Task: estimate the r2SCAN result for CsInTe in Cmcm.
Answer: volume 43.1 Å³/atom

Q: What does PET-MAD-S 1.6 (machine-learned potential) give for In3AlGa2P3Sb3 in P31m (ordered P31m structure with 33% unlike-atom pairs)?
A: The volume is 27.3 Å³/atom.

Task: estimate the PBEsol result for Sc2InTe in R-3m.
Answer: volume 24.2 Å³/atom

Q: What does optB88-vdW give for VTiTaGe3 in Imm2 (at 5 GPa)?
A: The volume is 16.8 Å³/atom.

Task: estimate the r2SCAN result for B2 TiRu (-0.75% uniaxial deformation along [111]).
Answer: volume 14.4 Å³/atom
Experimentally, unstrained TiRu (Pm-3m) has a volume of 14.47 Å³/atom (diffraction).

Task: estimate the PET-MAD-S 1.6+D3(BJ) (machine-learned potential) result for C22H4F8O2 in P-1.
Answer: volume 10.7 Å³/atom
When it is measured, the volume is 11.08 Å³/atom (296 K, diffraction).

Q: What does SevenNet-l3i5+D3(BJ) (machine-learned potential) give for ScSbSe3 in P21/m (ε_biax = +1.6% in the (001) plane)?
A: The volume is 26.0 Å³/atom.

Task: estimate the rigid-ion Morse (force field) result for γ-dicalcium silicate.
Answer: volume 13.9 Å³/atom
As measured, it has a volume of 13.72 Å³/atom (diffraction).

Task: estimate the PET-OMAD-S (machine-learned potential) result for Cu7Tl in Fm-3m.
Answer: volume 12.8 Å³/atom

Q: What does MACE-MPA-0 (machine-learned potential) give for Na8Mo2N4SO3 in P1 (at 7.5 GPa)?
A: The volume is 14.6 Å³/atom.

Task: estimate the HISS result for Zr3Ti3Ir2 in R32.
Answer: volume 17.7 Å³/atom

Task: estimate the r2SCAN result for Cu5RhPt2 in P3m1.
Answer: volume 13.1 Å³/atom